Calculated properties

SCAN+rVV10 run on Ti₆PtIn [Pm3̄], P = 3 GPa finished: volume per atom = 16.2 A^3/atom
GGA-PBEsol run on Co₄MgIn₃ [P4/mmm] finished: volume per atom = 14.2 A^3/atom
GGA-PBEsol run on GeSiO4 [F-43m] finished: volume per atom = 18.9 A^3/atom
Stillinger-Weber (force field) run on Hg3ZnTe4 [Pmm2] finished: volume per atom = 32.3 A^3/atom
GGA-PBEsol run on V₂Pd [Fmmm] finished: volume per atom = 13.5 A^3/atom
r²SCAN run on Mn₄CoAl₅ [P4/mmm] finished: volume per atom = 13.0 A^3/atom
SevenNet-l3i5 (machine-learned potential) run on Ta₅Nb₃ [P4/mmm], under biaxial strain of +0.75% in the (001) plane finished: volume per atom = 18.4 A^3/atom
rev-vdW-DF2 run on Cr₂S₃Se [P3m1], under biaxial strain of +0.5% in the (0001) plane finished: volume per atom = 16.9 A^3/atom
r²SCAN run on beta-RbCrCl₃ [C2/m] finished: volume per atom = 26.9 A^3/atom
GGA-PBEsol run on ScU₃Cu₈Si₈ [I4mm], under biaxial strain of +1.5% in the (001) plane finished: volume per atom = 15.2 A^3/atom
PET-OMat-S (machine-learned potential) run on HfIr₇ [Fm3̄m] finished: volume per atom = 15.0 A^3/atom
r2SCAN0 run on Mo3Te4 [R-3], +1.6% biaxial strain in the (11-20) plane finished: volume per atom = 26.1 A^3/atom; vs measured: unstrained Mo3Te4 (R-3): volume 24.94 Å³/atom (293 K, diffraction)
PET-MAD-S 1.6 (machine-learned potential) run on MoRu8 [I4/mmm] finished: volume per atom = 13.8 A^3/atom
r²SCAN run on GaBP2 [P3m1], +1.6% biaxial strain in the (11-20) plane finished: volume per atom = 16.2 A^3/atom
OFR2 run on ZrCo₄Al₅ [P4/mmm] finished: volume per atom = 12.6 A^3/atom
r²SCAN run on LaZnAl2Ge [I4mm] finished: volume per atom = 19.9 A^3/atom
r2SCAN+D3(BJ) run on rhombohedral S finished: volume per atom = 23.1 A^3/atom; vs measured: volume 23.56 Å³/atom (183 K, diffraction)
PET-OMat-S (machine-learned potential) run on SnGe₁₄Si [P3m1] finished: volume per atom = 24.4 A^3/atom
BEEF-vdW run on W2CoAg [Pmm2], at 4 GPa finished: volume per atom = 14.8 A^3/atom
OFR2 run on FeGaAl [I4mm], P = 6 GPa finished: volume per atom = 12.0 A^3/atom
GGA-PBEsol run on LiRhSi₂ [P2₁/m] finished: volume per atom = 14.0 A^3/atom
GGA-PBEsol run on CsRbVF₂Br₄ [I4̄m2] finished: volume per atom = 30.5 A^3/atom
r²SCAN run on Ba₃Sr₂PbO₆ [C2] finished: volume per atom = 19.4 A^3/atom
r²SCAN run on Sc₄S₃ [Cmmm] finished: volume per atom = 19.2 A^3/atom